First-principles data

1. fluorite-type cobalt disilicide [Fm-3m, No. 225], Si_i^{×} center, supercell size: 48 atoms: DFT-PBE density of states within about 0.4 eV of the Fermi level 0.276 states/eV per atom
2. Al3Ag2Co [P3m1, No. 156], v_Ag^{×} center (next to 6 Ag, 3 Al and 3 Co), supercell size: 24 atoms: DFT-PBEsol density of states within about 0.4 eV of the Fermi level 0.585 states/eV per atom, spin polarisation near the Fermi level -15.67 %, net spin moment of the cell 3.683 μB, largest spin moment on one atom 1.008 μB
3. Ti3Sb [Pm-3n, No. 223], Cd_Sb center, 12.5% Cd doping: optB88-vdW (remark: doubtful: the average over energy may be far from the value at the Fermi level itself, and can even change the other way) density of states within about 0.4 eV of the Fermi level 1.510 states/eV per atom
4. MnHf2 [Fd-3m, No. 227]: DFT (LDA) density of states within about 0.4 eV of the Fermi level 0.930 states/eV per atom
5. V3Al3N8 [P-6, No. 174], C_N center (next to 3 V), 6.25% C doping: DFT-r2SCAN (remark: doubtful: the average over energy may be far from the value at the Fermi level itself, and can even change the other way) density of states within about 0.4 eV of the Fermi level 0.123 states/eV per atom
6. VZrS4 [P-6m2, No. 187], As_S center (next to 3 Zr), biaxial ε∥ = +1% on (0001), doping level 1/16: PBE+D3(BJ) density of states within about 0.4 eV of the Fermi level 0.559 states/eV per atom, spin polarisation near the Fermi level -13.66 %, net spin moment of the cell 3.258 μB, largest spin moment on one atom 0.706 μB
7. InBNSb [R3m, No. 160], O_N center, 1-in-7 replacement: DFT-r2SCAN density of states within about 0.4 eV of the Fermi level 0.131 states/eV per atom
8. InC [Fm-3m, No. 225], B_i^{×} center, supercell size: 32 atoms: DFT-PBEsol density of states within about 0.4 eV of the Fermi level 0.477 states/eV per atom
9. VMoS2Se2 [P3m1, No. 156]: PBE+D3(BJ) density of states within about 0.4 eV of the Fermi level 0.284 states/eV per atom, spin polarisation near the Fermi level -24.01 %, largest spin moment on one atom 0.733 μB
10. Bi6HfSr [P4/mmm, No. 123]: DFT (LDA) density of states within about 0.4 eV of the Fermi level 0.585 states/eV per atom
11. AgCu3Mg2 [R-3m, No. 166], Au_Cu center, 8.33% Au doping: DFT (LDA) (remark: doubtful: the k-mesh, or the interpolation on it, may be too coarse) density of states within about 0.4 eV of the Fermi level 0.368 states/eV per atom
12. Ga3Ge2 [R-3m, No. 166], Ge_Ga^{×} center (next to 9 Ga and 3 Ge), supercell size: 35 atoms: DFT-PBE density of states within about 0.4 eV of the Fermi level 0.439 states/eV per atom
13. Pt2SnSe6 [P-3m1, No. 164], P_Se center (site 1 of 3), 1-in-24 replacement: DFT-PBE density of states within about 0.4 eV of the Fermi level 0.160 states/eV per atom
14. WNbS3Se [P3m1, No. 156], Fe_Nb center, 1-in-4 replacement: PBE+D3(BJ) (remark: doubtful) density of states within about 0.4 eV of the Fermi level 0.172 states/eV per atom
15. ordered TiW0.5Mo0.5Si2 [Pmm2, No. 25]: MS2 density of states within about 0.4 eV of the Fermi level 0.404 states/eV per atom
16. Ga3PAsSb [P3m1], Si substituting for Sb, 1 in 4: DFT-PBEsol density of states within about 0.4 eV of the Fermi level 0.092 states/eV per atom
17. TiHfCN [R3m], O substituting for N, 14.3% O: DFT-r2SCAN density of states within about 0.4 eV of the Fermi level 0.292 states/eV per atom
18. body-centered cubic niobium, Sc_Nb center, 1-in-32 replacement: DFT-PBE density of states within about 0.4 eV of the Fermi level 1.414 states/eV per atom
19. Mo2WTaS8 [Pmm2, No. 25]: DFT (LDA) density of states within about 0.4 eV of the Fermi level 0.281 states/eV per atom
20. FeSrO2 [P4/mmm, No. 123]: DFT-PBEsol density of states within about 0.4 eV of the Fermi level 0.464 states/eV per atom, spin polarisation near the Fermi level -61.54 %, largest spin moment on one atom 2.780 μB; vs experiment: ordered moment = 3.6 μB (for Fe, at 10 K, by neutron diffraction, on a powder)
21. pyrite-type platinum dibismuthide [Pa-3, No. 205], Bi_i^{×} center, supercell size: 24 atoms: DFT-PBEsol density of states within about 0.4 eV of the Fermi level 0.423 states/eV per atom
22. SnRh2 [Pnma, No. 62], Ga_Sn center, 1-in-8 replacement: DFT-r2SCAN density of states within about 0.4 eV of the Fermi level 0.673 states/eV per atom
23. nickel monosilicide [Pmmn, No. 59], v_Si^{×} center, supercell size: 32 atoms: optB88-vdW density of states within about 0.4 eV of the Fermi level 0.229 states/eV per atom
24. Al4CuAu [Cmme, No. 67]: DFT-PBE density of states within about 0.4 eV of the Fermi level 0.342 states/eV per atom